Computed values

* AgScSe$_{2}$ in #164: r2SCANh ε$_{∞}$ 9.05, min ω$_{opt}$(Γ) 48 cm-1, frequency of the highest optical mode at the Γ point (LO–TO splitting included) 305 cm-1
* HfNb3C4 in C2/m: DFT (r2SCAN) minimum eigenvalue of the electron-phonon resistivity tensor ρ$_{e}$-ph at 300 K 26.98 uOhm cm, ρ$_{max}$/ρ$_{min}$ over crystal directions 1.08, phonon contribution to the resistivity at 77 K (Ziman formula, r2SCAN meta-GGA) 3.29 uOhm cm, r2SCAN relative temperature coefficient of the electron-phonon resistivity, d(ln ρ)/dT, at 300 K 0.420 % per K, Drude relaxation time at 300 K (r2SCAN) 5.0 fs, r2SCAN plasma frequency 5.86 eV
* Hf4PdC3 in R-3m: r2SCAN+rVV10 (remark: without scattering by electrons; metallic, and in good metals electrons carry most of the heat; the lattice part leaves out scattering by electrons, so may be too high) lattice thermal conductivity κ$_{a}$ at 300 K from r2SCAN BTE calculations 6.97 W/mK, BTE-calculated b-direction phonon thermal conductivity κ$_{ph}$ at 300 K in r2SCAN 6.97 W/mK, lattice thermal conductivity along [001] at 300 K obtained by solving the BTE with r2SCAN force constants 2.94 W/mK, κ$_{L}$ (avg., isotopically pure, 300 K, r2SCAN-BTE) 5.76 W/mK, maximum directional lattice thermal conductivity at 300 K from the Boltzmann transport equation with r2SCAN 6.97 W/mK
* SrWN3 in P1: DD-r2SCANH with spin-orbit coupling calculated band gap 2.09 eV
* BeSe$_{2}$Zn in #122: an optimally tuned hybrid with spin-orbit coupling calculated band gap 4.05 eV
* AlCs$_{2}$F$_{6}$In in #225, (111) facet: DFT (r2SCAN) surface energy per unit area 0.17 J m⁻²
* AgAlTe$_{4}$Zn$_{2}$ in #121: AMSET without the carriers' screening of phonons (r2SCAN's bands fitted to HSE06's, with spin-orbit coupling) AMSET-calculated hole mobility μ$_{h}$ at 900 K 22 cm2/V·s, peak thermoelectric power factor (PF) for holes calculated with AMSET at 900 K 17.9 μW/(cm K²), thermoelectric power from AMSET for 10¹⁹ holes/cm³ at 900 K 427 μV/K, peak p-type ZT at 900 K with an assumed lattice thermal conductivity 0.95, second-best-axis μ$_{p}$ at 900 K computed with AMSET 21 cm2/V·s, Fröhlich scattering rate for holes in the pristine material at 900 K 121.6 per ps
* CaGePt$_{3}$ in #129: r2SCAN+rVV10 heat of formation -0.78 eV/atom
* NiPt$_{3}$Si$_{4}$ in #11, (001) facet, spin polarization neglected: DFT (r2SCAN) surface energy per unit area 1.38 J m⁻²
* F$_{6}$InLiZn in #150, (01$\bar{1}$1) facet: DFT (r2SCAN) surface energy per unit area 0.63 J m⁻²
* Sc$_{2}$Si$_{2}$O$_{7}$ (scandium disilicate) in #2: DFT (r2SCAN) net spin moment 0.00 Bohr magnetons per atom
* double perovskite AlO$_{6}$SbSr$_{2}$, (311) facet: r2SCAN+rVV10 surface energy per unit area 1.74 J m⁻²
* Ba$_{3}$O$_{8}$Ti$_{3}$ in #63, gap: HSE06, wavelength: 193, period: 100, width: 30, height: 150: r2SCAN, with independent particles film RI at 193 nm 2.03, imaginary refractive index k of the film at 193 nm 0.87
* Föppl-structure lithium peroxide: HSEsol calculated smallest direct band-gap energy E$_{g}$,dir 4.74 eV, crystal density 2.45 g/cm3, energy relative to competing phases -27 meV/atom [experimental value: optical gap 3.0 eV (powder, 295 K, UV/Vis diffuse reflectance), density 2.36 g/cm³ (given as specific gravity)]
* Ca3Ir2O9 in R-3c: DFT (r2SCAN) heat of formation -1.75 eV/atom
* ClCu$_{6}$GdO$_{8}$ in #225, temperature: 300, mass of: Cl, mass: 1.0: Boltzmann equation in r2SCAN+U, with Cl's mass set to 1 (remark: without scattering by electrons or spins; metallic, and in good metals electrons carry most of the heat; the lattice part leaves out scattering by electrons, so may be too high) average lattice thermal conductivity at 300 K (BTE, r2SCAN+U) with the atomic mass of one element changed 11.22 W/mK, largest principal value of the r2SCAN+U BTE lattice thermal conductivity tensor at 300 K after mass substitution on one element 11.22 W/mK, κ$_{lat}$ along the lowest-conductivity axis (T = 300 K, BTE, r²SCAN+U, mass of one atomic species changed) 11.22 W/mK, ratio of κ$_{ph}$ in the most conductive direction to that in the least conductive at 300 K with one element assigned a different mass (BTE, r2SCAN with Hubbard U) 1.00, directionally averaged lattice thermal conductivity of the isotopically pure crystal at 300 K from the Boltzmann transport equation using r²SCAN+U, with an altered atomic mass for one element 11.36 W/mK, a-axis phonon thermal conductivity κ$_{ph}$ at T = 300 K (Boltzmann transport, r2SCAN with Hubbard U, one element's mass artificially changed) 11.22 W/mK
* TaW$_{5}$ in #65, (331) facet: DFT (r2SCAN) surface energy per unit area 3.70 J m⁻²
* CN$_{4}$Si$_{2}$ in #41: DFT (r2SCAN) crystal density 2.23 g/cm3, energy relative to competing phases 85 meV/atom, cohesive energy (E$_{coh}$) 5.93 eV/atom
* Cu$_{2}$Te$_{3}$Ti in #12: r2SCAN, with a core hole average Te 3d5/2 core-electron binding energy (CEBE) in the core-hole approach 572.72 eV, site-to-site spread in Te 3d5/2 binding energy (max − min) 0.44 eV
* GePtS in #29: hybrid DFT (HSE06) calculated band gap 1.38 eV
* N$_{4}$Sc$_{3}$Ta in #65, (201) facet: DFT (r2SCAN) surface energy per unit area 1.48 J m⁻²
* PbLa2Te4 in I-42d: hybrid DFT (HSE06) calculated band gap 1.78 eV
* Hf$_{3}$N$_{4}$Sc$_{2}$ in #164: the Boltzmann equation for a metal (on r2SCAN's electron-phonon coupling, with PBEsol's spin-orbit correction) electron mean free path λ at 300 K (r2SCAN, with any SOC correction) 4.8 nm, phonon contribution to the electrical resistivity at 300 K 53.39 uOhm cm, line resistivity at 8 nm linewidth and 300 K (square cross-section, r2SCAN with any spin-orbit coupling correction) 78.9 uOhm cm, Drude relaxation time at 300 K (r2SCAN, with any spin-orbit correction) 10.0 fs, ratio of worst-direction to best-direction resistivity in r2SCAN, after any SOC correction 1.08, phonon-limited resistivity at 300 K along the most conductive direction (r2SCAN, with any spin-orbit correction) 50.61 uOhm cm
* AsS2 in P21: r2SCAN+rVV10 shear modulus 12 GPa, Young modulus 30 GPa